Simulation summary

zinc-blende SiGe by hybrid DFT (HSE06) => theoretical band gap 1.09 eV; vs measured: Si0.5Ge0.5 (alloy, amorphous): optical gap = 1.45 eV (film, hydrogenated a-Si,Ge:H, about 50 at.% Ge, glow discharge, Tauc plot)
ilmenite MgSnO3 by PBE0@PBE => theoretical band gap 5.12 eV; vs measured: MgSnO3 (phase not stated): optical gap = 3.38 eV (film, direct allowed, spray-deposited from 1:1 Mg:Sn solution, annealed at 500 C, Tauc plot)
trigonal SiO2 [P3121, No. 152] by PW91 => theoretical band gap 5.66 eV; vs measured: band gap = 9.0 eV (quartz, approximate)
monoclinic InGaN2 [Cm, No. 8], +2.4% biaxial strain parallel to (010) by HSE06@PBE => theoretical band gap 1.19 eV; vs measured: In0.5Ga0.5N (alloy, wurtzite, P63mc): band gap = 1.75 eV (film, 295 K, optical absorption)
NaLiSn4As4 [P2/m] by DFT (r2SCAN) => theoretical band gap 0.00 eV
monoclinic Hg2ZnSe3 [C2, No. 5] by HSE06@PBE => theoretical band gap 1.21 eV
tetragonal Na2SrSiS4 [I-4, No. 82] by HSE06@PBE => theoretical band gap 3.46 eV; vs measured: Na2SrSiS4 (trigonal): band gap = 3.87 eV
tetragonal La2ZnSiO6 [P4/mmm, No. 123] by DFT (PBE) => theoretical band gap 0.78 eV
2H-WSe2 [P63/mmc], +2.4% biaxial strain in the (0001) plane, other dimensions held by GW (G0W0@PBE) (remark: doubtful) => theoretical band gap 1.13 eV; vs measured: unstrained WSe2 (2H, P63/mmc): band gap = 1.2 eV
orthorhombic AgSn [Pmmn, No. 59] by DFT (LDA) => theoretical band gap 0.00 eV
rhombohedral In5ScN6 [R3, No. 146] by DFT (r2SCAN) => theoretical band gap 0.92 eV
Cr3Te4 [C2/m] by hybrid DFT (HSE06) => theoretical band gap 0.00 eV